Calculated properties

Al6P3AsSb2 (P3m1), fixed Ga6P3AsSb2 cell / DFT-HSE06 / calculated VBM–CBM gap 0.89 eV
Nb4Mo3Pt (Pmmm), +4.5% biaxial strain parallel to (001), zero out-of-plane strain / DFT-HSE06 / calculated VBM–CBM gap 0.00 eV
CaAl2Ga2O7 (P-1) / DFT-HSE06 / calculated VBM–CBM gap 5.13 eV
Pt5Ga (P-1) / DFT-PBEsol / calculated VBM–CBM gap 0.00 eV
TiPtZn (P4mm) / DFT-HSE06 / calculated VBM–CBM gap 0.00 eV
ordered Ba0.5Sr0.5CaOS (P3m1) / DFT-HSE06 / calculated VBM–CBM gap 4.31 eV
BaCuSi (P-6m2) / r²SCAN+D3(BJ) / calculated VBM–CBM gap 0.00 eV
SrSi4O9 (C2) / GW (G₀W₀@PBEsol) / calculated VBM–CBM gap 7.12 eV
ordered ZnS0.5Se0.5 (P3m1), 2 GPa / DFT-PBEsol / calculated VBM–CBM gap 1.57 eV
Er2CuAu (Fm-3m) / DFT-HSE06 / calculated VBM–CBM gap 0.00 eV
V2WGe2Si4 (C222) / DFT-PBEsol / calculated VBM–CBM gap 0.00 eV
Sr2HfO4 (Pbam) / DFT-HSE06 / calculated VBM–CBM gap 5.03 eV
ordered PbS0.25Se0.25Te0.5 (R3m) / BLYP / calculated VBM–CBM gap 0.81 eV
SnO (P63mc) / r²SCAN+rVV10+SOC / calculated VBM–CBM gap 0.79 eV; vs observed: SnO (P4/nmm): band gap = 0.7 eV
tetragonal CHN, 6 GPa / vdW-DF-C09 / calculated VBM–CBM gap 4.63 eV
SnPtS3Se (Cm), +3% strain applied along the [001] axis / HSE06+D3(BJ) / calculated VBM–CBM gap 1.05 eV
ordered In0.5Ga0.5As0.75Sb0.25 (P3m1), 2 GPa / DFT-PBEsol / calculated VBM–CBM gap 0.00 eV
Cd2MgS2Se (Imm2) / DFT-HSE06 / calculated VBM–CBM gap 2.59 eV
ceria (CeO2) / DFT-HSE06 / calculated VBM–CBM gap 3.51 eV; vs observed: band gap = 3.2 eV (cubic)
ferroselite (FeSe2), +1% (010) biaxial strain / DFT-HSE06 / calculated VBM–CBM gap 1.64 eV; vs observed: unstrained FeSe2 (Pnnm): band gap = 0.9 eV
WTi4 (C2/m) / OFR2 / calculated VBM–CBM gap 0.00 eV
WMoIrCo (Pmmm), fixed WMoIrPt cell / PBEsol+SOC / calculated VBM–CBM gap 0.00 eV
Rb2PdS2 (Immm) / DFT-HSE06 / calculated VBM–CBM gap 2.25 eV
ordered CGe0.5Si0.5 (P3m1) / DFT-HSE06 / calculated VBM–CBM gap 0.00 eV